DFT results

## CsAlBiH (P3m1, #156)
SG4 results
remark: without LO-TO splitting
highest optical phonon frequency at Γ: 1592 cm-1

## Rb₂CdF₂Cl₂ (I4/mmm, #139)
DFT-PBEsol results
frequency of the lowest Γ-point optical mode (negative values denote imaginary frequencies): 52.29 cm-1
direction-averaged optical dielectric constant: 2.686
static refractive index n(0) averaged over directions: 1.639
birefringence (n_e − n_o): 0.051

## Au₄SiP (R3̄m, #166)
DFT-PBEsol results
resistivity ρ at 300 K: 24.0 uOhm cm

## ordered Ge₀.₂₅Sn₀.₇₅Te₀.₇₅Se₀.₂₅ (Amm2, #38)
HISS results
theoretical band gap E_g: 0.36 eV

## AuCaBi (F-43m)
DFT (r2SCAN) results
remark: without LO-TO splitting
highest optical phonon frequency at Γ: 176 cm-1

## In6P3SbAs2 (C2/m)
hybrid DFT (HSE06) results
remark: doubtful: the cell and its end members may not have kept one structure
mixing enthalpy with respect to C2/m In₂PSb and C2/m In₂PAs: 7.591 meV per atom

## ordered ZrAl₀.₅In₀.₅ (I4/mmm, #139)
HISS results
density of states N(E) averaged over approximately E_F ± 0.2 eV: 0.478 states/eV per atom
mean carrier speed at the Fermi energy: 6.101 10⁵ m/s

## Ca2MgBiAs (Cmc21)
PET-OMAD-S (machine-learned potential) results
atomic volume: 27.1 Å3/atom

## ZnCd3Te3S (Cm)
MS1 results
remark: doubtful: it includes the strain energy of another functional's geometry
ΔH_f: -0.49 eV/atom

## La₆MoO₁₂ (R3̄, #148), ε_biax = +1.5% in the (101̄0) plane, all other strains zero
DFT (r2SCAN) results
theoretical band gap E_g: 2.83 eV

## Nb₆GePt (Pm3̄, #200)
hybrid DFT (HSE06) results
remark: doubtful: the average over energy may be far from the value at the Fermi level itself, and can even change the other way
density of states N(E) averaged over approximately E_F ± 0.2 eV: 1.257 states/eV per atom

## SnSi5 (I-4m2)
PET-OMAD-S (machine-learned potential) results
c44: 45.76 GPa
polycrystalline Poisson's ratio ν (Hill average): 0.287
Vickers hardness (empirical model): 5.729 GPa
speed of sound (longitudinal, polycrystalline): 6.257 km/s
polycrystalline transverse sound velocity: 3.420 km/s
elastic-constant Debye temperature T_D: 404.6 K

## Mg₂AsSbO₆ (R3̄, #148)
DFT (r2SCAN) results
direction-averaged optical dielectric constant: 4.785
static refractive index n(0) averaged over directions: 2.188
birefringence (n_e − n_o): 0.190

## TaRh (P4/mmm, #123), in the VRh lattice
HSE12 results
frequency of the lowest Γ-point optical mode (negative values denote imaginary frequencies): 202.0 cm-1

## GePtO₄ (I4₁md, #109)
DFT (r2SCAN) results
remark: without LO-TO splitting
highest optical phonon frequency at Γ: 841 cm-1

## CuInSn (F-43m)
DFT (r2SCAN) results
resistivity ρ at 300 K: 8.0 uOhm cm

## KAgSe (P4/nmm, #129)
r2SCANh results
theoretical band gap E_g: 1.47 eV

## ordered In₀.₂₅Ga₀.₇₅Se₀.₈₇₅S₀.₁₂₅ (P3m1, #156)
DFT (LDA) results
average electron effective mass: 0.11 m₀

## Ta₃B₄ (Immm, #71)
r2SCAN-L results
atomic volume: 10.4 Å3/atom
observed: volume 10.30 Å³/atom (diffraction)

## Mg2ZnBN3 (P63/mmc)
DFT (r2SCAN) results
ΔH_f: -0.86 eV/atom

## TaVIr₂O₈ (Immm, #71), -0.5% equibiaxial strain in (001)
DFT-PBEsol results
frequency of the lowest Γ-point optical mode (negative values denote imaginary frequencies): 45.89 cm-1

## Sc₂InP (C2/m, #12)
DFT (r2SCAN) results
unit cell dimension a: 6.322 Å
b-axis lattice constant: 3.649 Å
lattice constant c: 7.900 Å
volumetric mass density: 4.457 g/cm³
mean nearest-neighbour (NN) spacing: 2.718 Å
mean bond length at the P site for 6-fold coordination: 2.580 Å

## wurtsalt ZnZrN₂, +3% equibiaxial strain in (0001)
DFT (r2SCAN) results
atomic volume: 12.9 Å3/atom

## TaSn (P2₁3, #198)
hybrid DFT (HSE06) results
density of states N(E) averaged over approximately E_F ± 0.2 eV: 0.299 states/eV per atom

## Rb₃TaO₈ (I4̄2m, #121)
DFT-PBEsol results
unit cell dimension a: 7.063 Å
lattice constant c: 7.962 Å
volumetric mass density: 4.727 g/cm³
mean nearest-neighbour (NN) spacing: 1.868 Å
observed: a = 7.06, c = 8.07 Å (K3CrO8 type)

## GeTiO4 (Cc), +2% biaxial strain in the (100) plane
evGW0@PBEsol results
remark: doubtful: the cells may differ in a second way, such as a distortion that only some of them made, so their differences needn't come from the stated change
theoretical smallest direct gap: 7.318 eV

## RbNaCdS₂ (I4̄m2, #119)
SevenNet-0+D3(BJ) (machine-learned potential) results
remark: without LO-TO splitting
highest optical phonon frequency at Γ: 275 cm-1

## alpha-quartz SiO2 (P3221), at 4 GPa
mBEEF results
atomic volume: 11.9 Å3/atom
observed: SiO2 (P3221) at ambient pressure: volume 12.56 Å³/atom (diffraction)

## SnSi₂Ge₃ (Cm, #8)
DFT (r2SCAN) results
shortest bond length from Sn to its first coordination sphere: 2.596 Å
maximum first-shell bond length around tin: 2.644 Å

## Al₆SbAsTe₄ (C2/m, #12)
DFT (r2SCAN) results
density of states N(E) averaged over approximately E_F ± 0.4 eV: 0.265 states/eV per atom
Hill shear modulus: 33.30 GPa
Hill Young's modulus E_H: 84.76 GPa
highest Gamma-point phonon wavenumber of the calculated cell: 293.3 cm-1
mixing enthalpy with respect to Immm Al₃SbTe₂ and Immm Al₃AsTe₂: 2.478 meV per atom
polycrystalline Poisson's ratio ν (Hill average): 0.273

## MnFe₂Co₃ (P4/mmm, #123)
hybrid DFT (HSE06) results
remark: without LO-TO splitting
highest optical phonon frequency at Γ: 307 cm-1

## hexagonal MnCoGe (P63/mmc), +1.6% biaxial strain in the (10-10) plane
PBEsol+DMFT results
long-time d-shell moment in the paramagnet (maximum over sites): 3.218 Bohr magnetons
maximum instantaneous local moment of a d shell: 3.440 Bohr magnetons